Calculated properties

With HSE06 hybrid DFT, we obtain for CuAuInAlTe4 (space group I-4) (-1.6% (110) biaxial strain) a computed band gap of 0.7 eV.
Calculations on Ti5Cu6Al (space group Immm) with r2SCAN meta-GGA yield an incompressibility of 140 GPa.
With PET-OMat-S (machine-learned potential), we obtain for V4CrRu3 (space group P4/mmm) a minimum optical phonon frequency ω_min at the Γ point (imaginary modes negative) of 79.42 cm⁻¹.
With HSE06 hybrid DFT, we obtain for Al3BN3P (space group Cm) a computed lowest direct bandgap of 0.810 eV.
Calculations on C8H6S2 (space group P21/c) with TASK (remark: doubtful) yield a direction-averaged hole mass mh (harmonic mean) of 5.373 mₑ.
With EAM (force field), we obtain for Ti3Cu4 (space group I4/mmm) (-2.4% biaxial strain in the (001) plane) (remark: doubtful: it relaxed to a cell whose proportions differ from the given one's by over 8%) a volume per atom of 14 A^3/atom. Measurements on unstrained Ti3Cu4 (I4/mmm) find a volume of 13.86 Å³/atom (diffraction).
With HSE06 hybrid DFT, we obtain for Rb4HfO4 (space group I-42m) a theoretical density of 3.577 g/cm3, an average nearest-neighbor distance ⟨dNN⟩ of 2.324 Å, a unit-cell parameter a of 6.828 Å, a c-axis length of 11.63 Å and a first-shell ⟨d⟩ at the O site of 1.953 Å.
With PET-OMat-S (machine-learned potential), we obtain for LuCu2Si (space group Cmcm) (+2% (100) biaxial strain) a strain-induced change in total energy of 5.783 meV/atom and a mean in-plane stress σ∥ (positive = tensile) of 2.914 GPa.
With DFT (PBEsol), we obtain for Mg3NbIr4 (space group I41/amd) a volume per atom of 15 A^3/atom.
With DFT-LDA, we obtain for MnCo (space group Pm-3m) (+1.5% uniaxial strain along [001]) a density of states N(E) averaged over approximately EF ± 0.2 eV of 1.043 states/eV per atom, a Fermi velocity averaged over the Fermi surface of 2.868 10⁵ m/s, an electron spin polarization in an energy window around EF of 76.18 %, a highest spin magnetic moment among all atomic sites of 2.502 μB, a magnetocrystalline anisotropy energy (positive for an easy axis) of 0.016 meV/atom and a uniaxial magnetocrystalline anisotropy constant Ku (positive for easy axis) of 0.237 MJ/m³.
Calculations on Ni4Au5 (space group I4/mmm) with r2SCAN meta-GGA (remark: doubtful) yield an electron spin polarization in an energy window around EF of -63.43 %.
With HSE06 hybrid DFT, we obtain for Na3PTe4 (space group Pmn21) a formation energy from the elements of -0.6 eV atom⁻¹.